{"compound": "orthorhombic ZnCdSSe", "space_group": "No. 25", "system": "+1.6% biaxial strain in the (001) plane", "method": "GW (G₀W₀@PBE)", "computed lowest direct bandgap [eV]": 1.623, "measured": "Cd0.5Zn0.5S0.5Se0.5 (wurtzite, P63mc): band gap = 2.45 eV (film, 300 K, optical transmission)"}
{"compound": "alpha-BeCl2", "space_group": "Ibam", "method": "rev-vdW-DF2", "computed lowest direct bandgap [eV]": 6.567}
{"compound": "monoclinic Si3Ge3N8", "space_group": "No. 6", "system": "+0.5% biaxial strain in the (001) plane", "method": "HSE06@PBE", "computed lowest direct bandgap [eV]": 4.615}
{"compound": "orthorhombic Cd3F2Br2Cl2", "space_group": "No. 69", "method": "GGA-PBE", "computed lowest direct bandgap [eV]": 2.156}